* Al1 Ti1 [P4/nmm, No. 129], -1% strain applied along the [100] axis: DFT-r2SCAN (remark: without LO-TO splitting) top optical phonon 292 cm-1
* zinc-blende BP [F-43m]: DFT-r2SCAN (remark: without LO-TO splitting) top optical phonon 818 cm-1; vs experimental value: highest zone-centre phonon 794 cm⁻¹ (zinc blende, 300 K, Raman scattering)
* rock-salt HfN: optB86b-vdW (remark: without LO-TO splitting) top optical phonon 503 cm-1
* Co1 F2 [P42/mnm, No. 136], -1.6% isotropic strain within the (001) plane: SevenNet-l3i5 (machine-learned potential) (remark: without LO-TO splitting) top optical phonon 441 cm-1
* hcp In [P63/mmc]: DFT-PBE (remark: without LO-TO splitting) top optical phonon 101 cm-1
* C1 In1 Y3 [Pm-3m, No. 221]: PET-OMat-S (machine-learned potential) (remark: without LO-TO splitting) top optical phonon 317 cm-1
* C [R-3m, No. 166], -0.8% isotropic strain within the (0001) plane: rev-vdW-DF2 (remark: without LO-TO splitting) top optical phonon 1609 cm-1; vs experimental value: unstrained C (diamond, Fd-3m): highest zone-centre phonon 1331 cm⁻¹ (Raman)
* ordered Cd0.5Zn0.5O [P3m1, No. 156], +4.5% isotropic strain within the (0001) plane: DFT-PBE (remark: without LO-TO splitting) top optical phonon 472 cm-1